SCAN run on TlBiTe₂ [R3̄m] finished: a-axis length = 4.536 Å, c-axis length = 23.503 Å [expt.: a = 4.509, c = 23.13 Å (F5_1)]
rev-vdW-DF2 run on hexagonal WC finished: a-axis length = 2.913 Å, c-axis length = 2.842 Å [expt.: a = 2.906, c = 2.837 Å (diffraction)]
B3LYP run on CsOs2O6 [Fd-3m] finished: E_form = -1.27 eV per atom
LAK run on TiNiSb [F-43m] finished: E_form = -0.43 eV per atom
B3LYP run on GdAgGe [P-62m] finished: V/N = 22.2 Å³/atom [expt.: volume 20.92 Å³/atom (diffraction)]
PBE+D3 run on rock-salt NbC [Fm3̄m] finished: magnetic moment per atom = 0.00 μB per atom
optB86b-vdW run on rock-salt ZrC [Fm3̄m] finished: longitudinal velocity of sound = 8.27 km/s, speed of sound (shear) = 5.02 km/s, characteristic Debye temperature Θ = 703 K [expt.: longitudinal speed of sound 8.24 km/s (298 K), Debye temperature 587 K (diffraction)]
PBE+D3 run on tetragonal CdP₂ finished: calculated min. direct gap = 1.59 eV [expt.: band gap 2.02 eV (single crystal, 293 K)]
BEEF-vdW run on C15 YFe₂ finished: a-axis length = 7.351 Å [expt.: a = 7.37 Å (C15)]
r2SCAN+rVV10 run on chalcopyrite CdSnP₂ finished: V/N = 25.2 Å³/atom
r2SCANh run on Fe2GeO4 [Fd-3m], on the r2SCAN+U structure finished: calculated Eg = 1.56 eV [expt.: optical gap 2.3 eV (spinel, single crystal, approximate, optical absorption edge)]
RPBE run on PrAlO3 [R-3c] (remark: of the electrons alone, at long wavelengths) finished: optical index n = 2.14, optical anisotropy Δn = 0.0283
BEEF-vdW run on GaN finished: C33 = 346 GPa, C44 = 89.4 GPa, C66 = 106 GPa [expt.: C33 398 GPa (single crystal, 300 K), C44 105 GPa (single crystal, 300 K), C66 123 GPa]
HSE06+D3 run on LiYF₄ [I4₁/a] finished: V/N = 11.7 Å³/atom [expt.: volume 11.93 Å³/atom (diffraction)]
r2SCAN run on hexagonal YAlO₃ finished: cohesive energy per atom = 6.76 eV per atom
rev-vdW-DF2 run on zinc-blende AlAs [F-43m] (remark: without LO-TO splitting) finished: highest Γ-point phonon frequency = 349 cm⁻¹ [expt.: highest zone-centre phonon 363 cm⁻¹ (zinc blende, Raman)]